Calculated properties

Q: What does DFT (PBEsol) give for ferroelectric LiTaO3 (R3c)?
A: The K0 is 132 GPa.
In the lab, it shows a bulk modulus of 125.9 GPa (single crystal, 298 K, constant E, Reuss value from measured single-crystal elastic constants).

Q: What does vdW-DF-C09 give for orthorhombic PtSn4 (Ccce, orthorhombic)?
A: The volume is 24 Å^3/atom.
When PtSn4 (Ccce) is measured, the volume is 23.39 Å³/atom (diffraction).